Simulation summary

- GaTi2 (P6_3/mmc): r2SCAN volume 16 Å³/atom; vs experiment: volume 16.15 Å³/atom (diffraction)
- NiCoSbI (P3m1): LDA net magnetic moment 0.6 μB/atom
- Pb5SSe4 (R-3m): PET-OMat-S (machine-learned potential) formation energy -0.6 eV/atom
- HgTe (P3221): PET-OMat-S+D3(BJ) (machine-learned potential) volume 30 Å³/atom; vs experiment: HgTe (F-43m): volume 33.70 Å³/atom (diffraction)
- gallium(II) selenide (I4/mcm), +2.4% strain along [110], no Poisson relaxation: LDA energy relative to the unstrained cell 2.130 meV/atom, uniaxial stress, positive in tension 1.479 GPa
- BiSnF (P3m1): r²SCAN+rVV10 density of states within about 0.2 eV of the Fermi level 0.462 states/eV per atom
- chromium mononitride (I4/mmm), ε_biax = -0.5% in the (001) plane: LDA largest spin moment on one atom 1.995 μB; vs experiment: unstrained CrN (NaCl type): ordered moment 2.4 μB (for Cr, low temperature, neutron diffraction)
- Mo2CrTi3N6 (P-6): PBE net magnetic moment 0.0 μB/atom
- indium sulphide (R-3): CHGNet 0.3.0 (machine-learned potential) lowest optical phonon at the zone centre (negative if imaginary) -26.52 cm⁻¹
- RhCuAl2 (P4/mmm), -2% biaxial strain in the (001) plane: PBEsol strain normal to the (001) plane 2.806 %
- SnPbSb2 (R3m), under 1 GPa pressure: PBE+D3(BJ) volume 39 Å³/atom
- Li2GeMoO6 (R-3): optB88-vdW calculated smallest direct gap 2.606 eV
- Ga2In2SSe3 (P3m1): PBE+D3(BJ) lattice constant a 3.856 Å, lattice constant c 16.27 Å, density 5.056 g/cm³, mean distance to the nearest neighbour 2.539 Å
- GaSc2N3 (P3m1), same cell size and shape as In2GaN3: PBEsol shear modulus (Hill average) 57.00 GPa, Young's modulus (Hill average) 147.3 GPa, elastic constant C11 211.6 GPa, elastic constant C12 82.69 GPa, elastic constant C13 74.37 GPa
- Ni4GeSi (C2/m): PBE density of states within about 0.2 eV of the Fermi level 0.387 states/eV per atom
- Ti8Si7Ge (P2/m), [100] axis strained uniaxially by -2.4%: PBE lattice constant a 4.139 Å, lattice constant b 7.389 Å, lattice constant c 7.674 Å, density 4.614 g/cm³, mean distance to the nearest neighbour 2.649 Å, shortest distance from Si to its first shell of neighbours 2.633 Å